Computed values

F2 Hf1 I2 in Cmmm, at 0.5 GPa / PBE+D3(BJ) / average volume per atom: 30 Å3/atom
Ru6 Ta5 Ti1 in P2/m, -3% biaxial strain in the (010) plane / DFT (r2SCAN) / average volume per atom: 15 Å3/atom
O1 S1 Ta1 in Pmn21, at 1.5 GPa / PET-OMat-S (machine-learned potential) / average volume per atom: 16 Å3/atom
ScTe in Fm-3m / DFT (PBEsol) / average volume per atom: 24 Å3/atom; vs measured: ScTe (P63/mmc): volume = 24.71 Å³/atom (293 K, diffraction)